DFT results

We ran DFT-r2SCAN on SnSiO4 in Cc (-1.5% uniaxial strain along [100]) (remark: doubtful) and found that its harmonic mean of the directional hole effective masses is 5.334 m₀.

We ran MACE-MPA-0 (machine-learned potential) on AgCu3Ni2Sn2 in Amm2 (at 4 GPa) and found that its V/N is 14.2 Å³ per atom.

When Mo5N8W3 in P3m1 (at 6 GPa) is calculated with DFT-r2SCAN, the V/N is 9.9 Å³ per atom.

We ran PET-OMAD-S (machine-learned potential) on a 2D slab of SSeTi (under an in-plane biaxial strain of +2.4%) and found that its elastic strain energy is 8.885 meV/atom and its mean in-plane 2D stress (positive = tensile) is 1.718 N/m.

When a sheet of Hf4Se3S5 is calculated with RPBE, the E_vac − E_CBM is 5.01 eV.

When tetragonal CsO2 in I4/mmm (-1.2% biaxial strain in the (001) plane) is calculated with DFT-PBEsol, the density of states within about 0.2 eV of the Fermi energy is 2.094 states/eV per atom, the average electron speed at the Fermi level is 0.997 10⁵ m/s, the elastic strain energy is 1.714 meV/atom and the average in-plane stress (σxx + σyy)/2 (tensile > 0) is -0.749 GPa.

When TiNbVN3 in Imm2 is calculated with DFT (LDA), the formation energy is -1.67 eV/atom.

When NbO5Ta in Pmn2_1 (-3% (001) biaxial strain) is calculated with HSE06@PBE, the calculated bandgap energy is 3.84 eV.

When SeSn in P4_2/mmc is calculated with DFT (LDA), the V/N is 28.4 Å³ per atom. As measured, SeSn (Fm-3m) has a volume of 27.27 Å³/atom (diffraction).

When Br2MnSb2V in Pm is calculated with DFT-PBEsol, the largest local spin magnetic moment μ_spin is 3.207 μ_B.

When CdSeO3 in Pnma (+2.4% biaxial strain in the (010) plane) is calculated with DFT-PBEsol, the V/N is 13.7 Å³ per atom. Experiment gives unstrained CdSeO3 (Pnma) a volume of 13.43 Å³/atom (298 K, diffraction).

We ran DFT-r2SCAN on MnNiS2 in R-3m and found that its average electron speed at the Fermi level is 3.961 10⁵ m/s and its largest local spin magnetic moment μ_spin is 4.051 μ_B.

When B4Fe3Ni in Imm2 (+2.4% (010) biaxial strain) is calculated with DFT-PBEsol, the density of states within about 0.2 eV of the Fermi energy is 0.553 states/eV per atom, the spin polarization near EF is -53.79 %, the largest local spin magnetic moment μ_spin is 1.449 μ_B, the elastic strain energy is 12.64 meV/atom and the average in-plane stress (σxx + σyy)/2 (tensile > 0) is 10.54 GPa.

When Ag3LiO2 in Ibam (-1% (001) biaxial strain) is calculated with DFT-PBE, the harmonic mean of the directional hole effective masses is 0.558 m₀, the elastic strain energy is 1.256 meV/atom and the average in-plane stress (σxx + σyy)/2 (tensile > 0) is -1.216 GPa.

When As3GaIn3Sb in R3m is calculated with r²SCAN+D3(BJ), the V/N is 28.2 Å³ per atom.

We ran PW91 on Ni and found that its net spin moment is 0.66 μB per atom. Measurements on it find a saturation moment per atom of 0.616 μB (near 0 K).

We ran DFT-PBE on HgTm in Pm-3m and found that its largest local spin magnetic moment μ_spin is 1.286 μ_B.

When fluorite-type CoSi2 in Fm-3m is calculated with DFT-PBE (remark: without LO-TO splitting), the highest optical phonon frequency at Γ is 332 cm-1.

When ZrSi5Ge6 in P3m1 is calculated with DFT-HSE06, the calculated Eg (direct) is 1.101 eV.

When CuPt-ordered GaInSb2 is calculated with MS2, the V/N is 31.4 Å³ per atom.

We ran SCAN on a sheet of SnO (on the lattice of CdO) and found that its ionisation energy is 5.60 eV.

When Cu2VN2Br in P-6m2 is calculated with SevenNet-l3i5 (machine-learned potential), the lowest zone-centre optic mode frequency (negative when imaginary) is -178.6 cm-1.

We ran non-SCC DFTB+LJ (tight binding) on hexagonal BN and found that its electron effective mass m* is 0.57 m₀.

When orthorhombic S2Si is calculated with PET-OMAD-S+D3(BJ) (machine-learned potential), the V/N is 22.2 Å³ per atom. Measurements on it find a volume of 24.65 Å³/atom (diffraction).